Simulation summary

Formula  Space group  expt.  Method  Result
rhombohedral PdFe$_3$Cu$_2$O$_8$  R$\bar{3}$m, rhombohedral  -  HSE06  sizes of the largest moments within atomic spheres (Fe) 4.03 μB; sizes of the largest moments within atomic spheres (Cu) 0.75 μB; sizes of the largest moments within atomic spheres (O) 0.22 μB
trigonal Pd$_2$CoO$_6$  P$\bar{3}$1m, trigonal  -  HSE06  sizes of the largest moments within atomic spheres (Co) 1.07 μB
monoclinic Mo$_2$LaCaO$_6$  Pm, monoclinic  -  HSE06  sizes of the largest moments within atomic spheres (Mo) 1.58 μB
orthorhombic Cu$_3$Ba$_2$NaO$_6$  Fmmm, orthorhombic  -  HSE06  sizes of the largest moments within atomic spheres (Cu) 0.66 μB; sizes of the largest moments within atomic spheres (O) 0.19 μB
orthorhombic AlMnBiO$_5$  Pbam, orthorhombic  -  HSE06  sizes of the largest moments within atomic spheres (Mn) 2.60 μB
triclinic ferric orthophosphate (FePO$_4$)  P$\bar{1}$, triclinic  FePO4 (Pnma): ordered moment = 4.15 μB (for Fe, at 2 K, by neutron diffraction, on a powder)  HSE06  sizes of the largest moments within atomic spheres (Fe) 3.95 μB; sizes of the largest moments within atomic spheres (O) 0.10 μB
CrGe2F6  C2/c  -  HSE06  sizes of the largest moments within atomic spheres (Cr) 3.15 μB
triclinic MnLiNa$_2$Br$_6$  P1, triclinic  -  HSE06  sizes of the largest moments within atomic spheres (Mn) 4.01 μB
orthorhombic BiFeSe$_3$O$_9$  P2$_1$2$_1$2$_1$, orthorhombic  -  HSE06  sizes of the largest moments within atomic spheres (Fe) 4.05 μB
triclinic tetratitanium heptaoxide (Ti$_4$O$_7$)  P1, triclinic  -  HSE06  sizes of the largest moments within atomic spheres (Ti) 0.65 μB
marokite (Mn$_2$CaO$_4$)  -  ordered moment = 3.6 μB (orthorhombic, for Mn, 4.2 K)  HSE06  sizes of the largest moments within atomic spheres (Mn) 3.29 μB
trigonal MnLiRb$_2$Br$_6$  P$\bar{3}$m1, trigonal  -  HSE06  sizes of the largest moments within atomic spheres (Mn) 4.17 μB
rhombohedral MnHgI$_2$  R$\bar{3}$m, rhombohedral  -  HSE06  sizes of the largest moments within atomic spheres (Mn) 4.62 μB
rhombohedral NiZnPb$_2$O$_6$  R3, rhombohedral  -  HSE06  sizes of the largest moments within atomic spheres (Ni) 1.71 μB
triclinic C$_8$H$_{18}$N$_2$O$_{12}$Se$_2$V$_2$  P$\bar{1}$, triclinic  -  HSE06  sizes of the largest moments within atomic spheres (V) 0.71 μB; sizes of the largest moments within atomic spheres (O) 0.10 μB
trigonal NbTi$_2$Ba$_3$O$_9$  P$\bar{3}$m1, trigonal  -  HSE06  sizes of the largest moments within atomic spheres (Ti) 0.26 μB; sizes of the largest moments within atomic spheres (Nb) 0.14 μB
marinite Li$_2$CoS$_2$O$_8$  -  ordered moment = 3.33 μB (for Co, 1.85 K, neutron powder diffraction)  HSE06  sizes of the largest moments within atomic spheres (Co) 2.67 μB
triclinic V$_2$PaFeO$_6$  P1, triclinic  -  HSE06  sizes of the largest moments within atomic spheres (Fe) 3.42 μB; sizes of the largest moments within atomic spheres (V) 2.06 μB
rhombohedral SnRb$_6$F$_{12}$  R$\bar{3}$, rhombohedral  -  HSE06  sizes of the largest moments within atomic spheres (F) 0.34 μB
rhombohedral Cu$_2$Ti$_3$NbP$_6$O$_{24}$  R3, rhombohedral  -  HSE06  sizes of the largest moments within atomic spheres (Ti) 0.69 μB
LiAgMnCl6  P-31c  -  HSE06  sizes of the largest moments within atomic spheres (Mn) 3.37 μB
orthorhombic Fe$_4$O$_3$F$_5$  Cmcm, orthorhombic  -  HSE06  sizes of the largest moments within atomic spheres (Fe) 3.97 μB; sizes of the largest moments within atomic spheres (O) 0.19 μB
triclinic Ir$_2$Cu$_2$Ca$_5$O$_{12}$  P1, triclinic  -  HSE06  sizes of the largest moments within atomic spheres (Ir) 0.86 μB; sizes of the largest moments within atomic spheres (Cu) 0.71 μB; sizes of the largest moments within atomic spheres (O) 0.27 μB
Ba2AlCr2F11  P32  -  HSE06  sizes of the largest moments within atomic spheres (Cr) 3.09 μB
Bi2FeO6  P42/mnm  -  HSE06  sizes of the largest moments within atomic spheres (Fe) 4.02 μB
triclinic (NH$_4$)$_2$Co[B$_6$O$_7$(OH)$_6$]$_2$·4H$_2$O  P$\bar{1}$, triclinic  -  HSE06  sizes of the largest moments within atomic spheres (Co) 2.65 μB
monoclinic Rh$_2$La$_5$O$_{12}$  C2/m, monoclinic  -  HSE06  sizes of the largest moments within atomic spheres (Rh) 0.76 μB; sizes of the largest moments within atomic spheres (O) 0.15 μB
orthorhombic Fe$_{12}$Co$_2$Zn$_3$O$_{24}$  Imm2, orthorhombic  -  HSE06  sizes of the largest moments within atomic spheres (Fe) 4.02 μB; sizes of the largest moments within atomic spheres (Co) 2.88 μB; sizes of the largest moments within atomic spheres (O) 0.41 μB
Nb2(PO4)3  Pbcn  -  HSE06  sizes of the largest moments within atomic spheres (Nb) 0.25 μB
BiMnO3  P21/c  BiMnO3 (monoclinic perovskite, C2): ordered moment = 3.2 μB (for Mn, 20 K, neutron powder diffraction)  HSE06  sizes of the largest moments within atomic spheres (Mn) 3.41 μB
monoclinic thallium nickelate (TlNiO$_3$)  P2$_1$/c, monoclinic  -  HSE06  sizes of the largest moments within atomic spheres (Ni) 1.61 μB
cubic InFe$_3$Sr$_4$O$_{12}$  Im$\bar{3}$m, cubic  -  HSE06  sizes of the largest moments within atomic spheres (Fe) 3.26 μB